C49 ZrSi2, +3% uniaxial strain along [100] by PET-OMat-S (machine-learned potential) (remark: without LO-TO splitting) → maximum zone-center phonon frequency (no LO-TO splitting) 411 1/cm
CsRb2Na3As2 (R-3m) by HSE06 (remark: without LO-TO splitting) → maximum zone-center phonon frequency (no LO-TO splitting) 272 1/cm
MgCd2HgSe4 (Pmm2) by PBEsol (remark: without LO-TO splitting) → maximum zone-center phonon frequency (no LO-TO splitting) 280 1/cm
anticotunnite Li2O, +1% uniaxial strain along [010], other dimensions held by r2SCAN+D4 (remark: without LO-TO splitting) → maximum zone-center phonon frequency (no LO-TO splitting) 686 1/cm [measured: unstrained Li2O (antifluorite, Fm-3m): highest zone-centre phonon = 520 cm⁻¹ (powder, Raman spectroscopy)]
ZrW2S6 (C2/m, no. 12) by r2SCAN+D3(BJ) (remark: without LO-TO splitting) → maximum zone-center phonon frequency (no LO-TO splitting) 431 1/cm
Y2Ge2O7 (C2/m, no. 12), +1% biaxial strain in the (001) plane by CHGNet 0.3.0+D3(BJ) (machine-learned potential) (remark: without LO-TO splitting) → maximum zone-center phonon frequency (no LO-TO splitting) 876 1/cm
Na2AgI3 (Immm, no. 71) by r2SCAN (remark: without LO-TO splitting) → maximum zone-center phonon frequency (no LO-TO splitting) 140 1/cm
Pt4GeSi (P4mm) by HSE06 (remark: without LO-TO splitting) → maximum zone-center phonon frequency (no LO-TO splitting) 463 1/cm
Cu4Bi (I4/m) by HSE06 (remark: without LO-TO splitting) → maximum zone-center phonon frequency (no LO-TO splitting) 171 1/cm
MgYAu2Cd2 (P-3m1, no. 164) by PBEsol (remark: without LO-TO splitting) → maximum zone-center phonon frequency (no LO-TO splitting) 238 1/cm
In3SbTe2 (Immm, no. 71), at 0.5 GPa by HSE06 (remark: without LO-TO splitting) → maximum zone-center phonon frequency (no LO-TO splitting) 131 1/cm
Bi3SbSe2Te4 (R3m, no. 160), +1.5% uniaxial strain along [1-100], other dimensions held by PET-OMat-S+D3(BJ) (machine-learned potential) (remark: without LO-TO splitting) → maximum zone-center phonon frequency (no LO-TO splitting) 165 1/cm